Crystal & Symmetry & System & Method & Remark & Result & lab value \\
\hline
LaPt$_{2}$Zn$_{2}$ & P4/mmm & - & DFT-LDA & - & density of states within about 0.2 eV of the Fermi level 0.483 states/eV per atom & - \\
CuRuW & I4mm & +2% biaxial (110) strain at constant perpendicular cell length & r2SCAN meta-GGA & - & density of states within about 0.2 eV of the Fermi level 0.974 states/eV per atom; mean Fermi velocity 2.042 10⁵ m/s; mean in-plane stress, positive in tension 11.02 GPa & - \\
Ga$_{4}$N$_{2}$PSb & Amm2 & - & TM & - & density of states within about 0.2 eV of the Fermi level 0.155 states/eV per atom & - \\
AlInMgSc & Pmmm & - & SCAN+rVV10 & - & density of states within about 0.2 eV of the Fermi level 0.312 states/eV per atom; mean Fermi velocity 7.576 10⁵ m/s & - \\
A15 Cr$_{3}$Ir & - & - & r2SCAN+rVV10 & - & density of states within about 0.2 eV of the Fermi level 1.417 states/eV per atom & - \\
LaMn$_{2}$ & Fd-3m & - & r2SCAN+rVV10 & not the ground state & density of states within about 0.2 eV of the Fermi level 0.984 states/eV per atom; spin polarisation near the Fermi level -54.38 %; largest spin moment on one atom 3.690 μB & - \\
HfZrTaS6 & P3m1 & - & rev-vdW-DF2 & - & density of states within about 0.2 eV of the Fermi level 0.300 states/eV per atom & - \\
Ir$_{2}$Ni & P-3m1 & - & WC & - & density of states within about 0.2 eV of the Fermi level 1.316 states/eV per atom; mean Fermi velocity 3.871 10⁵ m/s & - \\
HfS$_{4}$Sn & C2/m & +3% (100) biaxial strain & rev-vdW-DF2 & - & density of states within about 0.2 eV of the Fermi level 0.138 states/eV per atom; energy relative to the unstrained cell 16.30 meV/atom; mean in-plane stress, positive in tension 3.743 GPa & - \\
Mg2PdAl & P4/mmm & -3.6% uniaxial strain along [100] & r2SCAN meta-GGA & - & density of states within about 0.2 eV of the Fermi level 0.310 states/eV per atom; mean Fermi velocity 9.742 10⁵ m/s; energy relative to the unstrained cell 1.957 meV/atom; uniaxial stress, positive in tension -0.880 GPa & - \\
Mn$_{4}$Ta$_{5}$W & P4/mmm & at 6 GPa & optB88-vdW & - & density of states within about 0.2 eV of the Fermi level 0.525 states/eV per atom & - \\
Co$_{4}$Sc$_{5}$Sn & P4/mmm & - & optPBE-vdW & - & density of states within about 0.2 eV of the Fermi level 0.535 states/eV per atom; spin polarisation near the Fermi level 7.40 %; largest spin moment on one atom 0.451 μB & - \\
Mo$_{5}$Nb & P-3m1 & - & GGA-PBEsol & - & density of states within about 0.2 eV of the Fermi level 0.518 states/eV per atom; shear modulus (Hill average) 120.4 GPa; Young's modulus (Hill average) 313.8 GPa; elastic constant C11 418.2 GPa; elastic constant C12 176.2 GPa; elastic constant C13 200.2 GPa & - \\
L10 CoPt & - & -0.75% (001) biaxial strain & DFT-LDA & - & density of states within about 0.2 eV of the Fermi level 1.167 states/eV per atom; mean Fermi velocity 3.865 10⁵ m/s; spin polarisation near the Fermi level -44.80 %; largest spin moment on one atom 1.665 μB; mean in-plane stress, positive in tension -3.578 GPa & CoPt (P4/mmm): ordered moment = 1.7 μB (for Co, on a powder) \\
MnRuBr6 & C2/m & on the lattice of CuRuBr6 & r2SCAN+rVV10 & - & density of states within about 0.2 eV of the Fermi level 0.404 states/eV per atom; spin polarisation near the Fermi level -13.61 %; largest spin moment on one atom 4.375 μB & - \\
GaHf$_{2}$N & P6$_{3}$/mmc & - & r2SCAN meta-GGA & - & density of states within about 0.2 eV of the Fermi level 0.279 states/eV per atom & - \\
Ag$_{3}$AuLa$_{4}$ & P4/mmm & at 4 GPa & r2SCAN meta-GGA & - & density of states within about 0.2 eV of the Fermi level 0.903 states/eV per atom & - \\
GaMn$_{2}$Ta & P4/mmm & - & PBEsol+SOC & - & density of states within about 0.2 eV of the Fermi level 0.644 states/eV per atom; largest spin moment on one atom 1.281 μB; largest orbital moment on one atom, in size 0.036 μB & - \\
Au$_{2}$Mo & Immm & - & r2SCAN meta-GGA & - & density of states within about 0.2 eV of the Fermi level 1.163 states/eV per atom; mean Fermi velocity 2.873 10⁵ m/s & - \\
AlC$_{2}$SnTi$_{4}$ & P-6m2 & lattice fixed to that of Ti$_{4}$AlGeC$_{2}$ & rVV10 & - & density of states within about 0.2 eV of the Fermi level 0.348 states/eV per atom & - \\
Ge$_{3}$NiS$_{4}$ & Pmmm & lattice fixed to that of SnGe$_{3}$S$_{4}$ & GGA-PBEsol & - & density of states within about 0.2 eV of the Fermi level 0.460 states/eV per atom; spin polarisation near the Fermi level -15.28 %; largest spin moment on one atom 0.971 μB & - \\
CaN$_{4}$Sr & C2 & at 2 GPa & M11-L & - & density of states within about 0.2 eV of the Fermi level 0.455 states/eV per atom & - \\
A15 triniobium aluminide & - & - & AM05 & - & density of states within about 0.2 eV of the Fermi level 1.526 states/eV per atom & - \\
tantalum disilicide & C2/m & - & r2SCAN meta-GGA & - & density of states within about 0.2 eV of the Fermi level 0.514 states/eV per atom & - \\